Computed values

With DD-RSH-CAM, we obtain for beta-SrCN2 in R-3m a computed band gap of 5.82 eV. Calculations on CsBC in P-6m2 with DFT (r2SCAN) (remark: without LO-TO splitting) yield a highest zone-center phonon of 746 cm⁻¹. With DFT (r2SCAN), we obtain for YZnNiGe2 in I-4m2 a computed band gap of 0.00 eV. Calculations on WPtHg in P4/nmm with DFT (PBEsol) yield a density of 18.76 g/cm³, a mean distance to the nearest neighbour of 2.734 Å, a lattice constant a of 2.795 Å, a lattice constant c of 13.14 Å and a mean distance from the Hg site to its 12 nearest neighbours of 3.058 Å. With DFT (PBEsol), we obtain for Ta2CoAl3 in R-3m a resistivity times mean free path, ρλ (in the basal plane) of 13.38 10⁻¹⁶ Ω m², a resistivity times mean free path, ρλ (along c) of 11.77 10⁻¹⁶ Ω m², a Poisson's ratio (Hill average) of 0.235, a longitudinal speed of sound in a polycrystal of 5.961 km/s, a transverse speed of sound in a polycrystal of 3.510 km/s and an elastic Debye temperature of 476.1 K. With TASK, we obtain for Bi2GaO4F in C2/m a hole mass (harmonic mean over directions) of 1.098 m_e. With SCAN+rVV10, we obtain for Sr2BiSbO6 in R-3 an electron effective mass of 0.47 electron masses. With DFT (PBEsol), we obtain for InAlGa2Se6 in Cm a volume of 23.3 Å³ per atom. With SCAN, we obtain for TiCuGaAl in Pmmm a density of states within about 0.2 eV of the Fermi level of 0.418 states/eV per atom and a mean Fermi velocity of 4.960 10⁵ m/s. With PBEsol+SOC, we obtain for MgHfPtZn in F-43m a volume of 16.6 Å³ per atom. With DFT-LDA, we obtain for NiAs-type SnCu in P63/mmc (+1% biaxial strain in the (0001) plane) a computed band gap of 0.00 eV. Calculations on NbRuCo2 in P4/mmm with HSE12s yield a volume of 12.4 Å³ per atom. With SevenNet-l3i5+D3(BJ) (machine-learned potential), we obtain for In5PAs4 in I-4m2 (+2.4% biaxial strain in the (001) plane, other dimensions held) a lowest optical phonon at the zone centre (negative if imaginary) of 43.52 cm⁻¹. With N12, we obtain for InAlPAs in P3m1 (-4.5% uniaxial strain along [1-100]) an energy relative to the unstrained cell of 15.57 meV/atom and a uniaxial stress, positive in tension of -4.563 GPa. With DFT (PBEsol), we obtain for Ba3SrMg2As4 in Cm a hole mass (harmonic mean over directions) of 0.392 m_e, a highest zone-centre vibration of the computed cell of 265.7 cm⁻¹ and an energy of mixing from Ba2MgAs2 and Sr2MgAs2 in the Cmc21 structure of -6.846 meV/atom. Calculations on chalcopyrite ZnSiP2 in I-42d (-0.8% uniaxial strain along [100]) with DFT (PBEsol) (remark: without LO-TO splitting) yield a highest zone-center phonon of 485 cm⁻¹. In experiments on unstrained ZnSiP2 (I-42d), the highest zone-centre phonon is 494 cm⁻¹ (optical phonon spectroscopy). With HISS, we obtain for MgHg2ZnSe4 in R3m (on the lattice of MgHg2ZnS4) a computed smallest direct gap of 1.679 eV. With MACE-MPA-0 (machine-learned potential), we obtain for BaAg2Zn in R-3m a bulk modulus of 31 GPa. With PBE0, we obtain for Ge8S3Se4Te in R3m a computed band gap of 0.90 eV. Calculations on NaAgCdGeSe4 in I-4 with PET-MAD-S 1.6 (machine-learned potential) yield a lowest optical phonon at the zone centre (negative if imaginary) of 30.82 cm⁻¹. With SOGGA, we obtain for W2Ru3Al3 in P-6m2 (on the lattice of W2Ru3Ir3) a density of states within about 0.2 eV of the Fermi level of 0.642 states/eV per atom. With PBEsol+DMFT, we obtain for BaSr2NiO4 in C2/c (at 7.5 GPa) a largest lasting moment of a d shell in the paramagnet of 1.861 μB and a largest instantaneous moment of a d shell of 1.909 μB. Calculations on HfVN2 in Pmmn (on the lattice of HfTiN2) with hybrid DFT (HSE06) yield a computed band gap of 0.00 eV. With DFT (r2SCAN), we obtain for CdCo3Ge2 in P6/mmm a density of states within about 0.2 eV of the Fermi level of 0.548 states/eV per atom and a largest spin moment on one atom of 1.187 μB. With DFT (PBEsol), we obtain for SiSe2 in I-42d (+1.2% biaxial strain in the (001) plane) (remark: without LO-TO splitting) a highest zone-center phonon of 443 cm⁻¹. Measurements on unstrained SiSe2 (bulk chain structure of edge-sharing tetrahedra, Ibam) find a highest zone-centre phonon of 515 cm⁻¹ (Raman). With DFT (r2SCAN), we obtain for SnGeO4 in Pmmm (+4.5% uniaxial strain along [100], other dimensions held) (remark: without LO-TO splitting) a highest zone-center phonon of 814 cm⁻¹. Calculations on Na2Hf2O5 in C2/m with DFT (r2SCAN) (remark: without LO-TO splitting) yield a highest zone-center phonon of 815 cm⁻¹. Calculations on TaTiMo10 in C2/m with DFT (PBEsol) yield a formation energy of -0.11 eV per atom. With DFT (r2SCAN), we obtain for ordered AlP0.75As0.25 in Amm2 (-3% biaxial strain in the (010) plane) a volume of 20.2 Å³ per atom. Calculations on Hf3TiO8 in C2/m (-0.8% biaxial strain in the (001) plane) with hybrid DFT (HSE06) yield a computed band gap of 4.24 eV. Calculations on MgLaGa2 in P4/mmm with DFT (PBEsol) yield an elastic constant C33 of 108.7 GPa, an elastic constant C44 of 45.08 GPa, a Poisson's ratio (Hill average) of 0.228, a longitudinal speed of sound in a polycrystal of 4.405 km/s, a transverse speed of sound in a polycrystal of 2.614 km/s and an elastic Debye temperature of 305.2 K. Calculations on CSi2Ge2 in Cm with PET-MAD-S 1.6 (machine-learned potential) (remark: without LO-TO splitting) yield a highest zone-center phonon of 742 cm⁻¹.